First-principles data

PET-OMat-S (machine-learned potential) gives Ag2Ga (P-62m, No. 189) (biaxial ε∥ = -0.5%, (0001) plane) an energy relative to the unstrained cell of 0.381 meV/atom and a mean in-plane stress, positive in tension of -0.710 GPa.
PET-MAD-S 1.6 (machine-learned potential) predicts that geikielite (magnesium titanium trioxide) has a volume of 10.2 Å³/atom. Experimentally, it has a volume of 10.25 Å³/atom (diffraction).